Simulation summary

formula	space group	case	experiment	method	remark	formation energy [eV per atom]
Au3AsS3	R3c	-	-	GGA-PBE	doubtful: it includes the strain energy of another functional's geometry	0.0
rhombohedral CdMnSSe	R3m	-	-	r²SCAN	not the ground state; doubtful: it includes the strain energy of another functional's geometry	-0.8
NdBC	I4mm	-	-	PET-OMat-S (machine-learned potential)	-	0.1
trigonal In₂GaAlAs₄	P3m1	-	-	r2SCAN+D3(BJ)	doubtful: it includes the strain energy of another functional's geometry	-0.4
hexagonal ZrTiGe₂	P6̄m2	P3m1 symmetry prior to optimization	-	vdW-DF-cx	-	-0.6
tetragonal Nb₂CrB₂	P4/mbm	-	-	r²SCAN	-	-0.7
orthorhombic HfZrSe₄	Pmmn	-	-	SevenNet-l3i5+D3(BJ) (machine-learned potential)	-	-1.1
trigonal CuSbSe₂	P3m1	-	CuSbSe2 (Pnma): formation enthalpy -98.49 kJ/mol (powder, 298 K, EMF)	GGA-PBEsol	-	0.0
trigonal Sn₃STe₂	P3̄m1	P3̄m1-ordered, unlike-pair fraction 17%	-	GGA-PBE	-	-0.3
rhombohedral TiSiC₂	R3m	-	-	GGA-PBE	doubtful: it includes the strain energy of another functional's geometry	-0.1
monoclinic Zn₂Cr₃SbO₈	C2/m	-	-	PBE+U	-	-2.0
Si2CSn	Pmm2	-	-	GGA-PBEsol	doubtful: it includes the strain energy of another functional's geometry	0.5
YAl3Te4	I422	-	-	SevenNet-0 (machine-learned potential)	-	-0.4
cubic Ca₃AsCl₃	Pm3̄m	-	-	GGA-PBEsol	-	-2.1
cubic Pb₂SrIrO₆	Fm3̄m	-	-	r²SCAN	doubtful: it includes the strain energy of another functional's geometry	-1.3
rhombohedral Li₂Zn	R3m	-	-	PET-OMAD-S (machine-learned potential)	-	0.0
tetragonal SiSn	I4̄m2	-	-	DFT-LDA	-	0.3
monoclinic Hf₂Ti₃MoN₆	Cm	-	-	SevenNet-0 (machine-learned potential)	-	-1.5
tetragonal Ba₂AlAsSe₆	P4/mmm	-	-	PW91	doubtful: it includes the strain energy of another functional's geometry	-0.9
rhombohedral BaSc₂TiO₆	R32	-	-	MACE-MPA-0 (machine-learned potential)	-	-3.2
orthorhombic GeC₂O₆	C222	-	-	GGA-PBEsol	-	-1.0
rhombohedral TaRe₃S₄Te₄	R3m	-	-	DFT-LDA	-	-0.6
tetragonal Ni₃CuAl₄	P4/mmm	-	-	GGA-PBEsol	-	-0.6
rhombohedral Y₂Se₃	R3̄m	-	-	PBE+D3(BJ)	-	-1.8